Within PBEsol+D3(BJ), the (001) facet of CsAuSe3 (cesium gold selenide) [C2/c, No. 15] (14.1 Å film) is found to have an electron affinity of 3.39 eV.

A neutral V(Fe) center in SrAcFeO4 (strontium actinium iron oxide) [I4mm, No. 107] (35-atom cell) was studied in r2SCAN meta-GGA, where its density of states within about 0.4 eV of the Fermi level equals 0.097 states/eV per atom, its spin polarisation near the Fermi level equals 82.68 %, its net spin moment of the cell equals 17 μB and its largest spin moment on one atom equals 3.365 μB.

The (10-10) facet of KFeMo2O8 (potassium iron molybdenum oxide) [P-3m1, No. 164] (14.8 Å film) was studied in HSE12, where its ionization potential equals 6.76 eV.

Within HISS, the (010) facet of CsTlCu2Cl4 (cesium thallium copper chloride) [I222, No. 23] (4.0 Å film) is found to have a calculated band gap of 5.18 eV.

A Sc(Ga) center (2-fold site) in FeGa3 intermetallic [P42/mnm, No. 136] (1 in 24) was studied in r2SCAN+rVV10, where its substitution energy equals -0.18 eV.

Within r2SCAN+rVV10, a neutral Na vacancy (site 1 of 4) in Na4TiO4 [P-1] (36-atom cell) is found to have a net spin moment of the cell of 1 μB and a largest spin moment on one atom of 0.281 μB.

Within r2SCAN+rVV10, a Ru(Ta) center in TaS2 (tantalum sulfide) [R-3m, No. 166] (25% Ru) is found to have a density of states within about 0.4 eV of the Fermi level of 0.470 states/eV per atom, a spin polarisation near the Fermi level of -19.86 %, a net spin moment of the cell of 1.839 μB and a largest spin moment on one atom of 1.274 μB.

The (11-20) surface of SrCu3 [R-3m] (8.3 Å film) was studied in rev-vdW-DF2, where its work function equals 3.61 eV.

The (110) facet of TaFe intermetallic [Pm-3m, No. 221] (8.6 Å film) was studied in HISS (remark: doubtful), where its work function equals 4.54 eV.

The (110) facet of HfTi2V2N5 (hafnium titanium vanadium nitride) [I4/mmm, No. 139] (8.5 Å film) was studied in DFT-LDA, where its density of states within about 0.2 eV of the Fermi level equals 0.576 states/eV per atom.

Within HSE06 hybrid DFT, Cu2ZrAs2 (copper zirconium arsenide) [P-3m1, No. 164] is found to have a calculated band gap of 0.00 eV.

Within HSE12s, a (110) film of Tl5BiTe4 (about 9 Å thick (on the ordered crystal's own axes), with In for the outermost Tl) is found to have a calculated band gap of 0.90 eV.

Within DFT (PBEsol), Rb2PoCl6 [I4/m, No. 87] is found to have a bulk modulus of 10 GPa.

V6CrOsRu4 [Immm] was studied in HSE06 hybrid DFT, where its volume equals 12.9 Å³ per atom.

Within EAM (force field), Ti4Ag7Au intermetallic [I4mm, No. 107] is found to have a bulk modulus of 100 GPa.

Within HSE06 hybrid DFT, the (101) surface of Mg4AlSn [P4/mmm] (3.9 Å film) is found to have a density of states within about 0.2 eV of the Fermi level of 0.375 states/eV per atom.

The (100) facet of SrMgPdSi2 (strontium magnesium palladium silicide) [I-4m2, No. 119] (6.3 Å film) was studied in DFT (PBEsol), where its work function equals 3.71 eV.

Within DFT (PBEsol), NbCrP (niobium chromium phosphide) [P31m, No. 157] is found to have a density of states within about 0.4 eV of the Fermi level of 0.793 states/eV per atom, a spin polarisation near the Fermi level of 8.16 % and a largest spin moment on one atom of 0.159 μB.

Within r2SCAN meta-GGA, PtAuAg2 intermetallic [C2/m, No. 12] is found to have a shortest distance between two atoms of 2.824 Å.

U4Co3PtSn2 intermetallic [Amm2, No. 38] was studied in DFT (PBEsol), where its calculated band gap equals 0.00 eV.

LaIr2O6 (lanthanum iridium oxide) [P-31m, No. 162] was studied in MACE-MPA-0 (machine-learned potential), where its energy of formation equals -1.68 eV per atom.

Within HSE06 hybrid DFT, a Hf(V) center in palmierite-type V2Sr3O8 (1 in 4) is found to have a calculated widest gap near the Fermi level of 4.180 eV, a net spin moment of the cell of 1 μB and a largest spin moment on one atom of 0.266 μB. As measured, undoped V2Sr3O8 (R-3m) has an optical gap of 3.75 eV (powder, diffuse reflectance edge).

LaAlTaNbO8 [P2] was studied in HSE06 hybrid DFT, where its calculated band gap equals 5.11 eV.

A Pt(Ni) center (site 4 of 4) in Ni9GeSb2 [P4/mmm, No. 123] (11.1% Pt) was studied in DFT (PBEsol), where its density of states within about 0.4 eV of the Fermi level equals 0.691 states/eV per atom.

The (100) facet of SrMgAgSn2 intermetallic [I-4m2, No. 119] (9.2 Å film) was studied in DFT (PBEsol), where its work function equals 3.56 eV.

Within BEEF-vdW, SrIn4Ga3 intermetallic [P4/mmm, No. 123] is found to have a density of states within about 0.4 eV of the Fermi level of 0.354 states/eV per atom.

Within PET-OMat-S (machine-learned potential), Sc2RhZn intermetallic [P4/mmm, No. 123] is found to have a lowest optical phonon at the zone centre (negative if imaginary) of 119.8 cm⁻¹.

Within revTPSS, a neutral Zr vacancy in CaZr2Zn6 [P6/mmm] (27-atom cell, from the pure elements) (remark: doubtful: it includes the strain energy of another functional's geometry) is found to have a defect formation energy of 3.34 eV.

Within DFT (PBEsol), inverse Heusler GaCoMn2 (110) [F-43m, No. 216] (6.0 Å film) (remark: doubtful) is found to have a work function of 4.76 eV.

Within r2SCAN meta-GGA, the (001) facet of Ti6TaCo5 intermetallic [Immm, No. 71] (18.9 Å film) (remark: doubtful) is found to have a net moment of 0.19 μB per atom.

Within BEEF-vdW, the (10-10) surface of Ru3CuAl2 [P-3m1] (14.5 Å film) (remark: doubtful: it includes the strain energy of another functional's geometry) is found to have a surface energy of 2.32 J/m².

A neutral Sc-on-In antisite in Sc5Au4In [P4/mmm] (40-atom cell, from the pure elements) was studied in PET-MAD-S 1.6 (machine-learned potential), where its defect formation energy equals 0.77 eV.